ordered W0.5Mo0.5(100) slab (space group Cmmm), 4.7 Å thick by DFT (LDA) → electron work function 3.9 eV
body-centered cubic Ta(110) slab, 11.6 Å thick by DFT-PBEsol → electron work function 4.9 eV; vs measured: work function 4.8 eV (single crystal, (110) face, linear temperature fit extrapolated to 0 K, thermionic emission)
Ba2IrO4(001) slab (space group I4/mmm), 6.5 Å thick by DFT (r2SCAN) → electron work function 2.1 eV
rock-salt InN(110) slab, 8.2 Å thick by DFT-PBEsol → electron work function 4.5 eV
TiNbO4 (space group Cmmm), (100) surface, 10.0 Å film by DFT-PBE → electron work function 4.7 eV
bcc Mo(110) slab, 11.1 Å thick by WC → electron work function 4.6 eV; vs measured: work function 4.95 eV ((110) face)
TiSnTaS6 (space group R3), 2D sheet, 2-layer by r2SCAN+D3(BJ) (remark: doubtful) → electron work function 5.7 eV
VCoSi(100) slab (space group Pnma), 8.8 Å thick by BLYP → electron work function 4.5 eV
W2MoTaN4(11-20) slab (space group P3m1), 5.8 Å thick by DFT-PBEsol → electron work function 4.3 eV
Ga-I(010) slab, 11.6 Å thick by PBE+D3(BJ) → electron work function 4.4 eV; vs measured: Ga (Cmce): work function 4.2 eV (metallic)
CoNiAl2(110) slab (space group P4/mmm), 8.2 Å thick by DFT-PBE → electron work function 4.8 eV
BiSb3SeTe5, neutral vacant Sb site (Va_Sb) (site 2 of 3) in a sheet, calculated in a cell of 20 atoms by DFT-PBEsol (remark: doubtful) → electron work function 5.2 eV